DFT results

When Hf5AlC2 in P-6m2 is calculated with PET-OMAD-S (machine-learned potential), the average volume per atom is 16.9 Å3/atom.

When BeHg2Zn2Te5 in R3m is calculated with GGA-PBEsol, the second-order elastic constant C44 is 17.27 GPa, the isotropic Poisson ratio (VRH) is 0.318, the polycrystalline longitudinal elastic wave velocity v_l is 3.312 km/s, the polycrystalline transverse sound velocity is 1.710 km/s and the elastic Debye temperature θ_D is 184.9 K.

When FeTa2Zn3 in R-3m (using the Zr2FeZn3 cell parameters) is calculated with r²SCAN, the mean density of states in a window of roughly ±0.4 eV centred on E_F is 0.721 states/eV per atom and the maximum local spin moment is 2.827 Bohr magnetons.

We ran r²SCAN on CHf2Mg in R-3m and found that its average volume per atom is 18.0 Å3/atom.

When Au3F2H4K3 in Cm is calculated with HSE, the computed band gap E_g is 3.59 eV.

We ran r²SCAN on wurtzite GaAs in P63mc and found that its unit-cell parameter a is 3.993 Å, its lattice constant c is 6.586 Å, its crystal density is 5.281 g/cm³, its mean nearest-neighbor separation is 2.451 Å and its mean nearest-neighbour (NN) distance of gallium for a coordination number of 4 is 2.454 Å. In experiments on it, a = 3.989, c = 6.564 Å (powder). In experiments on GaAs (cubic, F-43m), the density is 5.32 g/cm³ (298 K).

When C4NbTaV2 in Pmm2 is calculated with GGA-PBEsol, the lowest optical-branch frequency at the BZ center (negative for an imaginary mode) is 140.2 1/cm.

We ran PET-MAD-S 1.6+D3(BJ) (machine-learned potential) on Sn3SeS5 in P3m1 and found that its lowest optical-branch frequency at the BZ center (negative for an imaginary mode) is 23.27 1/cm.

When Ag4Te4Ti in I-42m (-1.5% biaxial strain parallel to (110)) is calculated with PET-OMAD-S+D3(BJ) (machine-learned potential), the strain energy per atom is 2.779 meV atom⁻¹ and the mean in-plane normal stress in the tension-positive convention is -1.135 GPa.

We ran r²SCAN on GaGeSb2 in R-3m and found that its ΔH_f is 0.13 eV per atom.

We ran PBE0 on GeSi2 in I-4m2 (-2.4% [001] uniaxial strain) and found that its computed band gap E_g is 1.38 eV.

We ran HSE on Ag2MgPd3 in P-3m1 and found that its ΔH_f is -0.43 eV per atom.

When BaLaO6Zr2 in P4/mmm is calculated with GGA-PBEsol, the mean density of states in a window of roughly ±0.2 eV centred on E_F is 0.372 states/eV per atom, the shear modulus (VRH average) is 53.38 GPa, the VRH Young's modulus is 144.7 GPa, the second-order elastic constant C11 is 319.5 GPa, the second-order elastic constant C12 is 94.67 GPa and the second-order elastic constant C13 is 86.12 GPa.

We ran r²SCAN on MgO3Si in R3c and found that its elastic Debye temperature θ_D is 1023 K. When MgO3Si (phase not stated) is measured, the Debye temperature is 710 K.

When NiRh5 in P4/mmm (-1% [001] uniaxial strain) is calculated with r²SCAN, the average transverse strain is 0.337 %.

When AlGaIn4P2Sb4 in P1 is calculated with r²SCAN, the directionally averaged hole effective mass (harmonic mean) is 0.090 mₑ, the maximum phonon frequency at Γ (simulation cell) is 407.1 1/cm and the energy relative to the composition-weighted average of In2AlPSb2 and In2GaPSb2 in their Cm forms is 0.337 meV atom⁻¹.